First-principles data

InN3ScY (P3m1), (10-10) in-plane biaxial strain of +0.8%
functional: PET-OMat-S (machine-learned potential)
V/N: 13.2 Å3/atom

O4SZn (F-43m)
functional: DFT (PBE)
V/N: 20.3 Å3/atom
experiment: O4SZn (Pnma): volume 11.55 Å³/atom (diffraction)

PtRhCu2 (R3m)
functional: SevenNet-l3i5 (machine-learned potential)
V/N: 13.7 Å3/atom

beta-quartz GeO2 (P6222)
functional: DFT (PBEsol)
V/N: 16.4 Å3/atom
experiment: GeO2 (P42/mnm): volume 9.20 Å³/atom (diffraction)

Cd3Hg3S5Se (Cm)
functional: DFT (PBEsol)
V/N: 25.7 Å3/atom

ordered AlP0.5As0.5 (Cm)
functional: DFT (PBE)
V/N: 22.5 Å3/atom

rock-salt PSc (Fm-3m)
functional: PET-OMat-S (machine-learned potential)
V/N: 18.8 Å3/atom
experiment: volume 18.74 Å³/atom (diffraction)

Al3CrO6 (R3), at a pressure of 1.5 GPa
functional: PET-OMat-S (machine-learned potential)
V/N: 9.1 Å3/atom